First-principles data

rock-salt ZrN [Fm-3m], Ag migration by the vacancy mechanism, path: the lowest for long-range travel, on Zr's site, paired with a vacancy of Zr by RPBE (remark: a rival form or path lies close; not checked against measurements) -> migration volume (positive if pressure raises the barrier) 7.4 Å³, slope of the migration barrier with tensile biaxial strain in the (001) plane (minimum over orientations) -188 meV/%, slope of the migration barrier with tensile biaxial strain in the (001) plane (maximum over orientations) -164 meV/%, slope of the migration barrier with tensile strain under uniaxial stress along [100] (minimum over orientations) -77 meV/%, slope of the migration barrier with tensile strain under uniaxial stress along [100] (maximum over orientations) -58 meV/%
ZrO2 [P2_1/c], baddeleyite form, cell edges a, b, c in order of increasing length, 99° between a and c by PBEsol -> lattice constant a 5.130 Å, lattice constant b 5.212 Å, lattice constant c 5.297 Å, cell angle β 99.61 degrees; vs observed: a = 5.147, b = 5.204, c = 5.313 Å (X-ray powder diffraction, on the paper's own axes)
GaAlAs2 (space group P-4m2) in which Zn replaces 3.12% of the Ga atoms (3.4×10²⁰ cm⁻³), neutral dopants arranged periodically in an ordered alloy, fixed undoped r2SCAN cell, without spin-orbit interaction by LAK on r²SCAN geometries (remark: not checked against measurements) -> Fermi level below the valence band edge (undoped host with as many holes in rigid bands) 0.120 eV, density of states at the Fermi level (undoped host with as many holes in rigid bands) 4.6e+21 per eV per cm³
Si dangling bond (backed by three C) with As in place of the Si near the interface of nitrided SiO2 on the polar faces of 4H-SiC, 0.7 Å into 4H-SiC from interface 1, Si face (0001) of 4H-SiC against nitrided SiO2 by HSE06 (remark: one site in one model) -> net spin moment (charge state +1) 1 μB, length of the As atom's shortest bond, to C (charge state +1) 1.931 Å, intrinsic atomic orbital (IAO) charge of the As atom (charge state +1) 0.91 e, largest Hirshfeld spin of one atom, on As (charge state +1) 0.48 μB
amorphous InZnO_x (In/Zn = 1/1), O atom (bonded to 2 In and 2 Zn; 3.84 Å from the defect) at interstitial H (charge +1; as a hydroxyl; nearest metals Zn at 2.3 Å, Zn at 2.3 Å, Zn at 2.6 Å, In at 2.6 Å and In at 2.8 Å) by HSE06 on r²SCAN geometries (remark: such values missed their lab check; a learned potential made the glass) -> quadrupole coupling C_Q of ¹⁷O -2.18 MHz
two-layer MgCl2 slab with parallel orientation and AbC-AbC stacking order, site order: bottom to top, uppercase = anion by HSE06 on r²SCAN+rVV10 geometries (remark: not checked against measurements; the conduction edge is a shallow state that may depend on the vacuum's width) -> calculated band gap 7.34 eV
second activated complex formed as HCl splits the molybdenum–oxygen bond of MoO2(OH)-OMoO2OH (a cluster mimicking MoO3) in aqueous solution, 3 further explicit waters, etchant at 1 mol/L, its parts already together, a path on which the metal first binds the new group; at this point: Mo-O breaks and H transfer by ωB97M-V/SMD//B3LYP-D4 -> Mo-O Wiberg bond order (bond to the leaving group) 0.08, intrinsic atomic orbital charge on the central Mo 1.79 e, intrinsic atomic orbital charge on the leaving O -0.63 e
Si3N4/Al0.25Ga0.75N (polar faces), N dangling bond (backed by two Si and one Ga) (charge -1; 1.3 Å into the amorphous Si3N4 from the interface at the metal face (0001) of Al0.25Ga0.75N; nearest its centre are N at 0.0 Å, Si at 1.7 Å and Si at 1.8 Å) in a stack by PBEsol on HSE06 geometries (remark: atoms' shifts narrowly missed their lab check; one small model of the interface) -> initial-state Si 2p binding-energy shift caused by the defect (one atom 3.5 Å from the defect's centre) -0.50 eV, initial-state Si 2p binding-energy shift caused by the defect (one atom 3.6 Å from the defect's centre) -0.54 eV